Computed values

Q: What does BEEF-vdW give for NaBrO3 (sodium bromate) [P2_13, #198]?
A: The formation energy per atom is -0.57 eV per atom.
As measured, it has a formation enthalpy of -0.7106 eV/atom.

Q: What does HSE06 hybrid DFT give for ZrSe<sub>3</sub> [P2<sub>1</sub>/m, monoclinic]?
A: The atomic volume is 25.4 Å³ per atom.
In the lab, it shows a volume of 23.89 Å³/atom (diffraction).